Calculated properties

formula, space group, case, theory, result, experiment
t-hafnium dioxide, -, uniaxial strain ε = +3% along [001], PBEsol, V/N 11.0 A^3/atom, unstrained HfO2 (P21/c): volume 11.53 Å³/atom (diffraction)
Ca₂YInTe₅, P2₁, -, PBE, average electron effective mass 0.29 m_e, -
NbVO₅, Cm, "-3.6% equibiaxial strain in (001), other strain components zero", PET-MAD-S 1.6 (machine-learned potential), strain energy E_s 42.16 meV/atom; half-trace of the in-plane stress tensor (compression negative) -15.08 GPa, -
Sr₂RuSnO₆, C2/m, strained +4.5% in shear between [010] and [001], PBEsol, DOS within ~0.2 eV of E_F 0.494 states/eV per atom; spin polarisation of the electronic states near the Fermi level -99.53 %; maximum spin magnetic moment on a single atom 1.375 μB; strain energy E_s 3.976 meV/atom; shear stress component 2.325 GPa, -
L12-ordered Fe₃Pt, -, -, PBEsol, bulk modulus B_0 184 GPa, -
GeZnO₂, Pmc2₁, -, r2SCAN+rVV10, m_h* (harmonic average over directions) 1.011 m_e, -
InAuO, Cmme, "-3% equibiaxial strain in (100), other strain components zero", PBEsol, mean nearest-neighbour distance 2.087 Å; smallest first-neighbour distance of gold 2.007 Å; longest Au bond length in the first coordination shell 2.007 Å, -
Ge₂Si, Cmcm, -, PBE, Hill shear modulus 50.76 GPa; isotropic Young's modulus in the Voigt–Reuss–Hill (VRH) scheme 122.5 GPa, -
Ga2SeS, -, sheet, r2SCAN, lowest q = 0 optical phonon frequency ν_opt (minus sign if imaginary) 109.1 cm-1, -
ordered Mg₀.₅Zn₀.₅Se, P3m1, uniaxial strain ε = -0.5% along [11̄00], PBE, low-frequency dielectric constant 9.0, -
L12 titanium trialuminide, -, -, PET-OMat-S (machine-learned potential), E − E(C2/m) -217.6 meV/atom, -
TiReS2Se2, P3m1, -, LDA, V/N 18.3 A^3/atom, -